Simulation summary

FeGe2Mn (space group P21), uniaxial [100] strain of +1.6%
functional: PET-OMat-S (machine-learned potential)
energy relative to the unstrained structure: 1.703 meV atom⁻¹
longitudinal stress in uniaxial tension (+) or compression (−): 2.552 GPa

β-NiZn (space group Pm-3m)
functional: PET-MAD-S 1.6 (machine-learned potential)
K0: 152 GPa

Ag3AsSe3 (space group R3c)
functional: GGA-PBEsol
mean atomic volume: 22.3 Å^3/atom
measured: volume 23.06 Å³/atom (diffraction)

half-Heusler ErNiSb (space group F-43m), -1.5% biaxial strain in the (001) plane
functional: GGA-PBEsol
D_calc: 9.643 g cm⁻³
mean NN distance: 2.689 Å
minimum first-shell distance around Er: 2.689 Å
maximum first-shell bond length around erbium: 2.689 Å
out-of-plane strain ε⊥ for the (001) orientation: 0.764 %

I4InNa (space group P3m1)
functional: PBE+D3(BJ)
remark: without LO-TO splitting
highest optical phonon frequency at Γ: 157 cm-1

rhombohedral GeTe, +1.5% (0001) biaxial strain, out-of-plane dimension fixed
functional: PET-OMat-S (machine-learned potential)
remark: without LO-TO splitting
highest optical phonon frequency at Γ: 147 cm-1
measured: unstrained GeTe (rhombohedral, R3m): highest zone-centre phonon 123 cm⁻¹ (A1 mode, Raman)

InNbO4 (space group P-4m2), at 2 GPa
functional: GGA-PBEsol
unit-cell parameter a: 3.496 Å
unit-cell edge length c: 5.414 Å
D_calc: 6.819 g cm⁻³
mean NN distance: 2.016 Å
minimum first-shell distance around Nb: 1.950 Å
maximum first-shell bond length around niobium: 1.950 Å

O3Si2Te (space group C2)
functional: MACE-MPA-0 (machine-learned potential)
K0: 33 GPa

Co2Li14O9 (space group P-3)
functional: r²SCAN
max. atomic spin moment ms: 2.530 μ_B

B2AlSb3 (space group P3m1)
functional: LDA
mean atomic volume: 20.9 Å^3/atom

Te2Zr (space group P-3m1), -2% equibiaxial strain in (0001)
functional: LDA+SOC
density of electronic states g(E) within roughly 0.2 eV on either side of the Fermi level: 0.402 states/eV per atom
avg. Fermi velocity vF: 5.159 10⁵ m/s

CdTe, at 1 GPa
functional: GLLB-SC
mh* (harmonic average over directions): 0.202 mₑ
measured: CdTe (zincblende, F-43m) at ambient pressure: hole mass 0.63 m_e (300 K)

CoNi2Si6 (space group I4/mmm), -0.5% equibiaxial strain in (110)
functional: SevenNet-l3i5 (machine-learned potential)
mean atomic volume: 13.1 Å^3/atom

F5NiTl2 (space group Cmcm)
functional: PBE+U
unit-cell parameter a: 6.040 Å
b-axis length: 14.38 Å
unit-cell edge length c: 6.071 Å

RuCoNi2 (space group Cc)
functional: SevenNet-l3i5 (machine-learned potential)
lowest q = 0 optical phonon frequency ν_opt (minus sign if imaginary): 101.1 cm-1

AuCuSn8 (space group C222), +1% uniaxial strain along [010]
functional: GGA-PBE
b-axis length: 11.84 Å

cubic O3SrZr (space group Pm-3m)
functional: GW (G₀W₀@LDA)
theoretical Eg: 5.25 eV

CuO5Zn4 (space group I-4m2)
functional: GGA-PBEsol
density of electronic states g(E) within roughly 0.2 eV on either side of the Fermi level: 0.300 states/eV per atom
spin polarization near the Fermi level: -61.69 %
max. atomic spin moment ms: 0.558 μ_B

Li2TaNbO6 (space group Pmm2)
functional: GGA-PBEsol
D_calc: 5.163 g cm⁻³
mean NN distance: 1.934 Å
unit-cell parameter a: 3.913 Å
b-axis length: 7.826 Å
unit-cell edge length c: 4.030 Å
Li-site bond length averaged over the 12 nearest neighbours: 2.686 Å

CuLiPt (space group Imma)
functional: SevenNet-0 (machine-learned potential)
mean atomic volume: 15.4 Å^3/atom

zinc-blende CGe, uniaxial [111] strain of +3.6%, laterally clamped
functional: r²SCAN
remark: without LO-TO splitting
highest optical phonon frequency at Γ: 660 cm-1

LiLu2Pt (space group Fm-3m), uniaxial [001] strain of -0.8%
functional: LDA
density of electronic states g(E) within roughly 0.2 eV on either side of the Fermi level: 0.703 states/eV per atom
avg. Fermi velocity vF: 3.139 10⁵ m/s

CaSrTi2O6 (space group P4/mmm), at 12 GPa
functional: WC
theoretical lowest direct bandgap: 2.316 eV

NiCuSn2 (space group P3m1)
functional: GGA-PBEsol
density of electronic states g(E) within roughly 0.4 eV on either side of the Fermi level: 0.408 states/eV per atom

Al2PSb (space group R3m), -1% equibiaxial strain in (10-10)
functional: HSE06
theoretical Eg: 1.05 eV

BaC2 (space group I4/mmm), lattice fixed to that of CaC2
functional: LDA
remark: doubtful
density of electronic states g(E) within roughly 0.2 eV on either side of the Fermi level: 0.431 states/eV per atom

Mo3Ru5 (space group R32)
functional: GGA-PBEsol
D_calc: 11.47 g cm⁻³
mean NN distance: 2.492 Å
unit-cell parameter a: 6.806 Å
unit-cell edge length c: 8.588 Å
Ru-site bond distance averaged over the first neighbor shell: 2.780 Å

SrPbTi2O6 (space group P4/mmm), +1% biaxial strain in the (001) plane
functional: GGA-PBEsol
conduction-band effective mass: 0.59 mₑ

A15 GaV3 (space group Pm-3n)
functional: PET-OMat-S (machine-learned potential)
mean atomic volume: 13.7 Å^3/atom

Cu3Au-type Ag3Au
functional: LDA
remark: doubtful
avg. Fermi velocity vF: 11.16 10⁵ m/s

Fe2Ni3Pt3 (space group P4mm), uniaxial [001] strain of -1%
functional: AM05
magnetic moment: 1.14 μB per atom

MoTe4W (space group P-6m2), +3% (0001) biaxial strain, out-of-plane dimension fixed
functional: HSE06@PBE
theoretical lowest direct bandgap: 1.230 eV